{"formula": "orthorhombic AgNCO", "sg": "Cmcm, orthorhombic", "xc": "rVV10", "mean atomic volume [Å^3/atom]": 15.1}
{"formula": "monoclinic AsNO", "sg": "Cc, monoclinic", "xc": "DFT-PBEsol", "mean atomic volume [Å^3/atom]": 15.0}
{"formula": "CaTaNO2", "sg": "P4mm", "xc": "SCAN", "mean atomic volume [Å^3/atom]": 13.4}
{"formula": "tetragonal ordered PdNi2Zn0.5Cd2.5", "sg": "I4/mmm, tetragonal", "case": "at 6 gigapascals", "xc": "DFT-r2SCAN", "mean atomic volume [Å^3/atom]": 14.3}
{"formula": "tetragonal CaSnS2", "sg": "P4/mmm, tetragonal", "case": "+3% (001) biaxial strain", "xc": "r²SCAN+rVV10", "mean atomic volume [Å^3/atom]": 24.8}
{"formula": "rhombohedral Mg2B", "sg": "R-3m, rhombohedral", "xc": "OFR2", "mean atomic volume [Å^3/atom]": 15.6}
{"formula": "rhombohedral ordered In0.25Ga0.5Al0.25", "sg": "R-3m, rhombohedral", "xc": "mBEEF", "mean atomic volume [Å^3/atom]": 19.6}
{"formula": "tetragonal LiAg4Br5", "sg": "I4/m, tetragonal", "xc": "DFT-r2SCAN", "mean atomic volume [Å^3/atom]": 23.7}
{"formula": "rhombohedral SnGeSe3", "sg": "R-3, rhombohedral", "xc": "MACE-MPA-0 (machine-learned potential)", "mean atomic volume [Å^3/atom]": 26.3}
{"formula": "hexagonal CaCdAsH", "sg": "P63mc, hexagonal", "case": "uniaxial [11-20] strain of +1%", "xc": "B1WC", "mean atomic volume [Å^3/atom]": 19.7}
{"formula": "tetragonal ordered Ba0.5Sr0.5MoO4", "sg": "I-4m2, tetragonal", "xc": "DFT-PBEsol", "mean atomic volume [Å^3/atom]": 17.7}
{"formula": "cubic ordered Ba0.5Sr0.5Ga2", "sg": "F-43m, cubic", "xc": "MACE-MPA-0 (machine-learned potential)", "mean atomic volume [Å^3/atom]": 24.5}
{"formula": "cubic VMnAl2", "sg": "F-43m, cubic", "xc": "MACE-MPA-0 (machine-learned potential)", "mean atomic volume [Å^3/atom]": 12.7}
{"formula": "MgSiN2", "sg": "P3m1", "xc": "DFT-PBEsol", "mean atomic volume [Å^3/atom]": 10.9}
{"formula": "monoclinic Cu3NCl2I", "sg": "Pm, monoclinic", "xc": "MACE-MPA-0 (machine-learned potential)", "mean atomic volume [Å^3/atom]": 21.7}
{"formula": "Pb2SnSTe2", "sg": "P3m1", "xc": "vdW-DF3-opt2", "mean atomic volume [Å^3/atom]": 30.8}
{"formula": "rhombohedral WAl5", "sg": "R32, rhombohedral", "case": "uniaxial [1-100] strain of +2.4%", "xc": "PET-MAD-S 1.6 (machine-learned potential)", "mean atomic volume [Å^3/atom]": 15.3}
{"formula": "trigonal Hf3SSe3Te2", "sg": "P3m1, trigonal", "xc": "r²SCAN+D3(BJ)", "mean atomic volume [Å^3/atom]": 26.5}
{"formula": "rhombohedral TaBTe", "sg": "R-3m, rhombohedral", "xc": "HSE06+D3(BJ)", "mean atomic volume [Å^3/atom]": 15.6}
{"formula": "tetragonal Ga4NAs2Sb", "sg": "I-42m, tetragonal", "xc": "DFT-PBEsol", "mean atomic volume [Å^3/atom]": 20.3}
{"formula": "cubic cadmium(II) selenide", "sg": "Fm-3m, cubic", "xc": "MS2", "mean atomic volume [Å^3/atom]": 22.7, "lab value": "CdSe (P63mc): volume = 28.05 Å³/atom (diffraction)"}
{"formula": "RbBrF2", "sg": "P63/mmc", "case": "+1% biaxial strain in the (0001) plane", "xc": "DFT-r2SCAN", "mean atomic volume [Å^3/atom]": 27.2}
{"formula": "orthorhombic caesium lead bromide", "xc": "PET-OMAD-S+D3(BJ) (machine-learned potential)", "mean atomic volume [Å^3/atom]": 34.3, "lab value": "volume = 39.66 Å³/atom (293 K, diffraction)"}
{"formula": "titanium(IV) oxide-B", "case": "uniaxial [001] strain of +0.5%", "xc": "rigid-ion Morse (force field)", "remark": "doubtful: it relaxed to a cell whose proportions differ from the given one's by over 8%", "mean atomic volume [Å^3/atom]": 12.3, "lab value": "unstrained TiO2 (P42/mnm): volume = 10.39 Å³/atom (diffraction)"}
{"formula": "orthorhombic ordered Ba2Zn2Si0.5Ge0.5Pb", "sg": "Imm2, orthorhombic", "xc": "r²SCAN+rVV10", "mean atomic volume [Å^3/atom]": 29.7}
{"formula": "TaIrGe", "sg": "P-6m2", "xc": "HISS+SOC", "mean atomic volume [Å^3/atom]": 15.0}
{"formula": "orthorhombic MgMnPt2", "sg": "Pmmm, orthorhombic", "xc": "DFT-HSE06", "mean atomic volume [Å^3/atom]": 15.4}
{"formula": "monoclinic BaPtZnIn", "sg": "Cm, monoclinic", "xc": "r²SCAN+SOC", "mean atomic volume [Å^3/atom]": 26.6}
{"formula": "trigonal InAl2NAs2", "sg": "P3m1, trigonal", "case": "-1.5% (0001) biaxial strain", "xc": "PBEsol+D3(BJ)", "mean atomic volume [Å^3/atom]": 19.2}
{"formula": "Ba6GeO8", "sg": "Fm-3m", "xc": "DFT-PBEsol", "mean atomic volume [Å^3/atom]": 20.0}
{"formula": "orthorhombic ordered BeHg0.5Zn0.5Te2", "sg": "Pmm2, orthorhombic", "xc": "DFT-PBEsol", "mean atomic volume [Å^3/atom]": 26.3}
{"formula": "Zr2Sn3S4Se6", "sg": "P3m1", "xc": "HSE06+D3(BJ)", "mean atomic volume [Å^3/atom]": 23.2}